Simulation summary

* C5H7S2Cl in P21/m: r²SCAN+D4 crystallographic density D_x 1.61 g/cc, formation energy with respect to competing phases 81 meV per atom
* Li4WO5 in I4: DFT-HSE06 calculated bandgap 4.82 eV; vs measured: Li4WO5 (P-1): optical gap = 4.12 eV (powder, absorption onset in UV-Vis diffuse reflectance)
* Cs3NiO3 in Cmcm: DFT-r2SCAN maximum local moment m_max 1.67 μB, spontaneous magnetization 0.00 T, energy of the lowest non-ferromagnetic order relative to the ferromagnetic state -2 meV per magnetic atom
* KMn2Cd2As3 in R3m: r²SCAN+rVV10 maximum local moment m_max 4.16 μB, spontaneous magnetization 0.00 T, energy of the lowest non-ferromagnetic order relative to the ferromagnetic state -272 meV per magnetic atom
* Mn(BF4)F2 in P-1: r²SCAN+U+rVV10 (remark: the magnetic order is undecided) maximum local moment m_max 3.31 μB, spontaneous magnetization 0.50 T, energy of the lowest non-ferromagnetic order relative to the ferromagnetic state 0.0 meV per magnetic atom
* BiMnVO5 in P-1: r²SCAN+U+rVV10 crystallographic density D_x 5.96 g/cc, formation energy with respect to competing phases -20 meV per atom
* CsAgBr2 in Cmcm: optB86b-vdW magnetic moment 0.00 Bohr magnetons per atom
* Na3GdCl6 in R-3: r²SCAN+rVV10 (remark: the magnetic order is undecided) maximum local moment m_max 6.95 μB, spontaneous magnetization 0.31 T, energy of the lowest non-ferromagnetic order relative to the ferromagnetic state 0.0 meV per magnetic atom
* Ba2ZnF6 in I4/mmm: DFT-r2SCAN calculated bandgap 5.71 eV
* Na3Li4Ca4Bi5 in I-4, temperature: 300, doping: 20: r²SCAN with spin-orbit coupling electron conductivity effective mass m*_c (n = 10²⁰ cm⁻³, T = 300 K) 0.39 m0, (S²σ)_max for electron doping (CRTA, τ = 10 fs, T = 300 K) 8.4 μW/(cm K²), n-type PF_max (best axis, 300 K, τ = 10 fs) 8.9 μW/(cm K²), inertial (conductivity) effective mass at 300 K with 10²⁰ holes/cm³ 1.87 m0, maximum p-type power factor at 300 K (τ = 10 fs) 12.5 μW/(cm K²), best-axis power factor S²σ at optimal hole doping at 300 K for a relaxation time of 10 fs 13.1 μW/(cm K²)
* TlPb2ScS4 in R-3m: r²SCAN+rVV10 magnetic moment 0.00 Bohr magnetons per atom
* KCuCr2S4 in C2: DFT-r2SCAN (remark: the magnetic order is undecided) maximum local moment m_max 2.82 μB, spontaneous magnetization 0.49 T, energy of the lowest non-ferromagnetic order relative to the ferromagnetic state 0.0 meV per magnetic atom
* hilgardite-type Pb2B5O9I: DFT-r2SCAN formation energy -2.25 eV atom⁻¹
* CsFeF5 in Immm: r²SCAN+U maximum local moment m_max 3.24 μB, spontaneous magnetization 0.00 T, energy of the lowest non-ferromagnetic order relative to the ferromagnetic state -86 meV per magnetic atom
* SrZrN2 in R-3m: DFT-PBE crystallographic density D_x 5.84 g/cc, formation energy with respect to competing phases 19 meV per atom, atomization energy per atom 5.90 eV atom⁻¹
* Ca2ThS3 in P-3m1: r²SCAN+rVV10 cell volume per atom 22.8 Å3/atom
* NaTl2MoF6 in Fm-3m: r²SCAN+U (remark: the magnetic order is undecided) energy of the lowest non-ferromagnetic order relative to the ferromagnetic state 0.0 meV per magnetic atom
* Ba4Fe2Po2O11 in Cm: DFT-r2SCAN cell volume per atom 16.8 Å3/atom
* TiGaGe in I4_1/amd: DFT-r2SCAN calculated bandgap 0.00 eV
* FrMn2As2 in I4/mmm: DFT-r2SCAN cell volume per atom 27.5 Å3/atom
* BiTeF in P6_3mc: DD-r²SCANH with spin-orbit coupling lowest direct band-to-band transition energy minus band gap in DD-r2SCANH 0.26 eV
* OsSbTe in P2_1/c: DFT-r2SCAN cell volume per atom 22.5 Å3/atom
* Tm4Rh7Sn6 in Im-3m: DFT-PBE (remark: 4f moments left out) magnetic moment 0.00 Bohr magnetons per atom
* NpPd3 in Pm-3m: DFT-PBE magnetic moment 0.00 Bohr magnetons per atom